Simulation summary

formula, space group, case, method, remark, work function [eV], measured
WTi2Si6, -, "(100)-oriented slab, about 8 Å thick ({001} on the underlying tetragonal axes), with Ge for the outermost Si", GGA-PBEsol, -, 4.77, -
HfWSTe3, -, isolated sheet, GGA-PBE, doubtful, 4.80, -
L11 CoPt, R-3m, "(11-20)-oriented surface, 4.1 Å film", GGA-PBE, -, 4.96, -
AuCuTe, Cmcm, "(010)-oriented surface, 17.7 Å film", LDA, -, 4.38, -
CaB6, Pm-3m, "(110)-oriented surface, 11.7 Å film", LDA, -, 5.28, CaB6 (Pm-3m): work function = 2.86 eV (thermionic emission)
hcp Sc, -, "(0001)-oriented surface, 5.1 Å film", GGA-PBE, -, 3.40, Sc (P63/mmc): work function = 3.5 eV
TiHfSi4, F222, "(110)-oriented surface, 8.5 Å film", RPBE, -, 3.67, -
HgLiTe, Pnma, "(100) surface, 15.7 Å film", r²SCAN, "doubtful: the cells may differ in a second way, such as a distortion that only some of them made, so their differences needn't come from the stated change", 4.92, -
hcp Ru, -, "(0001)-oriented surface, 12.9 Å film", GGA-PBEsol, -, 5.25, work function = 5.51 eV ((0001) face)
Al3Y2As2, -, "(001)-oriented slab, about 14 Å thick (on the ordered crystal's own axes), with Sb for the outermost As", PW91, -, 3.94, -
CuTe2I, P21/c, "(100)-oriented surface, 7.9 Å film", TPSS, -, 4.73, -
SnGe, P63/mmc, "(10-10) surface, 17.8 Å film", GGA-PBE, -, 4.18, -
Zr2Hf3N5, Immm, "(010)-oriented surface, 6.8 Å film", r²SCAN, -, 2.07, -
Hg2Mg, C2/m, "(001)-oriented surface, 13.5 Å film", GGA-PBEsol, "doubtful: the cells may differ in a second way, such as a distortion that only some of them made, so their differences needn't come from the stated change", 4.06, -
Pt2GeSi, -, "(001)-oriented slab, about 7 Å thick (on the ordered crystal's own axes), with V for the outermost Ge", r2SCAN+rVV10, -, 4.70, -
Au3Cr, Pm-3m, "(111)-oriented surface, 7.0 Å film", GGA-PBEsol, -, 4.94, -
WNb2, Fmmm, "(001)-oriented surface, 20.6 Å film", GGA-PBE, -, 4.49, -
NiAs-type CrSb, P63/mmc, "(10-10)-oriented surface, 10.3 Å film", WC, -, 4.78, -
PtTiSe2Te2, -, "Cl substituting for Te (next to 3 Ti) in a sheet, 1 in 8", GGA-PBEsol, doubtful, 5.09, -
Cr2SbTe, P-6m2, "(11-20)-oriented surface, 4.0 Å film", GGA-PBEsol, -, 4.53, -
Fe2PCl, P4mm, "sheet, 2 layers", r2SCAN+rVV10, doubtful, 3.55, -
TiO2, -, "(110) film, about 13 Å thick, with Se for the outermost O", LDA, -, 5.69, -
RuSeTe, Pmn21, "(100)-oriented surface, 7.9 Å film", GGA-PBE, -, 4.80, -
SnVS4, C2/m, "isolated sheet, 2 layers", PBE+D3(BJ), -, 5.97, -